Task: estimate the GGA-PBEsol result for HgMgSi2Sb4 (I-4).
Answer: computed E_g^dir 0.192 eV

Task: estimate the GGA-PBEsol result for aluminum tantalate (P2/c).
Answer: computed E_g^dir 3.922 eV

Task: estimate the GGA-PBEsol result for Zn3Cd2SSe4 (R3m) (under biaxial strain of -3% in the (11-20) plane).
Answer: computed E_g^dir 0.765 eV

Task: estimate the WC result for AlScN2 (P3m1) (uniaxial strain ε = -1.5% along [11-20]).
Answer: computed E_g^dir 3.036 eV

Q: What does HSE give for Al2In3PSb4 (R3m) (under biaxial strain of +2% in the (0001) plane)?
A: The computed E_g^dir is 0.254 eV.

Q: What does RS-DDH give for ZnCdTe2 (Pmm2) (under biaxial strain of -2% in the (001) plane)?
A: The computed E_g^dir is 1.695 eV.

Task: estimate the HSE result for SnSrS2 (R-3m) (lattice fixed to that of SrPbS2).
Answer: computed E_g^dir 1.951 eV

Task: estimate the HSE result for ZnAu2SiS2Te2 (C2).
Answer: computed E_g^dir 1.841 eV

Q: What does GW (G₀W₀@PBE) give for GeSi9 (Imm2) (lattice fixed to that of SnSi9)?
A: The computed E_g^dir is 1.304 eV.

Q: What does HSE give for Mg2SrP2O8 (R-3)?
A: The computed E_g^dir is 7.429 eV.

Task: estimate the HISS result for Y3Sc4N7 (Immm).
Answer: computed E_g^dir 1.788 eV

Q: What does GW (G₀W₀@r²SCAN) give for RbCsGeBr4 (I4mm) (under biaxial strain of -1% in the (110) plane)?
A: The computed E_g^dir is 2.211 eV.

Task: estimate the CAM-B3LYP result for 2H β-gallium selenide (uniaxial strain ε = -1.5% along [1-100]).
Answer: computed E_g^dir 4.512 eV
When unstrained GaSe (P63/mmc) is measured, the smallest direct gap is 1.97 eV (powder, diffuse reflectance).

Q: What does SG4 give for Ag2AsOF5 (Imm2)?
A: The computed E_g^dir is 1.491 eV.

Q: What does GGA-PBEsol give for PNO (I2_12_12_1) (uniaxial strain ε = -1.6% along [100])?
A: The computed E_g^dir is 5.537 eV.

Q: What does HSE give for AlGaCdSe3Te (P1)?
A: The computed E_g^dir is 2.517 eV.